Crystal & Symmetry & experimental value & Theory & Local spin moment on Cu [μ_B] \\
\hline
monoclinic CuF2 & No. 14 & ordered moment = 0.75 μB (for Cu, at 1.9 K, by neutron diffraction, on a powder) & rVV10 & 0.64 \\